First-principles data

willemite-II silicon nitride (space group I-43d) by revPBE -> formation energy -0.92 eV/atom; vs measured: Si3N4 (P63): formation enthalpy = -828 kJ/mol (powder, 298.15 K, fluorine combustion calorimetry)
calcium fluoride (CaF<sub>2</sub>) (space group Fm-3m) by HSE06@PBE -> theoretical band gap 9.22 eV; vs measured: band gap = 11.8 eV
ZnGeO3 (space group Pnma) by PBEsol -> formation energy -1.60 eV/atom
CuSbCl2I2 (space group P3m1), at 1 GPa by PBE+D3+U -> volume 27.5 Å³/atom